How well do first-principles methods describe C7H6AgF3N2O2 (P-1)?

### Volume
| source | value | notes |
|---|---|---|
| experiment | 10.90 Å³/atom | 293 K, diffraction |
| rVV10 | 10.45 Å³/atom | calculated |
| HSE06+D3(BJ) | 10.61 Å³/atom | calculated |
| r2SCAN+rVV10 | 10.15 Å³/atom | calculated |
| r2SCAN+D3(BJ) | 10.28 Å³/atom | calculated |